Computed values

willemite-II Si3N4, +1.5% biaxial strain in the (111) plane | PBE | mean atomic volume: 10.0 Å3/atom [experiment: unstrained Si3N4 (P63/m): volume = 10.40 Å³/atom (295 K, diffraction)]
SnCu2Ag (space group P-6m2, #187), +0.8% biaxial strain in the (0001) plane | PBEsol | mean atomic volume: 17.6 Å3/atom
Pb2ZrTiO6 (space group P4mm) | PBE | mean atomic volume: 14.3 Å3/atom
AlTiY2O6 (space group Fm-3m, #225) | PET-OMat-S (machine-learned potential) | mean atomic volume: 11.0 Å3/atom
Al2MgCGe (space group P3m1, #156), +1.2% uniaxial strain along [0001] | PET-OMat-S (machine-learned potential) | mean atomic volume: 15.7 Å3/atom
PdNiGeSi (space group Pm), +1.5% biaxial strain in the (001) plane | PBE | mean atomic volume: 14.8 Å3/atom
ordered Ba0.5Ca0.5TaO3 (space group P4/mmm, #123), at 10 GPa | r2SCAN | mean atomic volume: 12.7 Å3/atom
TiPbCSn (space group P3m1) | SevenNet-0 (machine-learned potential) | mean atomic volume: 21.4 Å3/atom
SnHf3 (space group Fm-3m, #225) | PET-OMat-S (machine-learned potential) | mean atomic volume: 21.6 Å3/atom
ordered Ge0.25Si0.75 (space group P2/m, #10) | GFN1-xTB (tight binding) | mean atomic volume: 22.6 Å3/atom
ZrSe2 (space group P-3m1, #164) | PET-OMAD-S+D3(BJ) (machine-learned potential) | mean atomic volume: 22.6 Å3/atom
SrHfMo2P6 (space group Pma2) | PBEsol | mean atomic volume: 17.3 Å3/atom
SnNi2Ru (space group Fm-3m, #225) | PBE | mean atomic volume: 13.9 Å3/atom
Sc2Si3N4O3 (space group P-42_1m, #113) | MACE-MPA-0 (machine-learned potential) | mean atomic volume: 11.4 Å3/atom
MoNi (space group P4/mmm), -0.8% biaxial strain in the (001) plane | r2SCAN | mean atomic volume: 12.9 Å3/atom
Ga4N3Sb (space group P3m1, #156), at 2 GPa | GFN1-xTB (tight binding) | mean atomic volume: 15.1 Å3/atom